First-principles data

Formula; Space group; System; Functional; Remark; Result; experiment
ScTaO₄ (scandium tantalate); Pnc2; -; LAK; doubtful: it includes the strain energy of another functional's geometry; formation energy from the elements -3.6 eV per atom; -
In₂Ga₄AlP₇; Imm2; -2% axial strain in the [100] direction; PBEsol; without LO-TO splitting; top zone-centre optical mode 450 cm^-1; -
D022 VNi₃; -; -1.5% equibiaxial strain in (001); PBEsol; without LO-TO splitting; top zone-centre optical mode 296 cm^-1; -
CuGa2Te4; P-42m; -; PET-OMat-S (machine-learned potential); -; "isotropic shear modulus μ (Hill approximation) 13.82 GPa; VRH Young's modulus 36.08 GPa; elastic constant C11 43.24 GPa; elastic constant C12 26.91 GPa; elastic constant C13 23.86 GPa; elastic constant C33 42.65 GPa"; -
AgInSe₂ (silver indium selenide); R3̄m; +1.5% equibiaxial strain in (112̄0); LDA; -; volume per atom 22 Å³/atom; unstrained AgInSe2 (I-42d): volume = 27.27 Å³/atom (diffraction)
Al4PN2Sb; P-4m2; -; MACE-MPA-0 (machine-learned potential); -; lowest q = 0 optical phonon frequency ν_opt (minus sign if imaginary) 81.16 cm^-1; -
HfV₂C₂N; P3m1; -; HSE06; -; calculated band gap 0.0 eV; -
TiPtSSe₃; Pm; -0.75% equibiaxial strain in (100); HSE06+D3(BJ); -; volume per atom 19 Å³/atom; -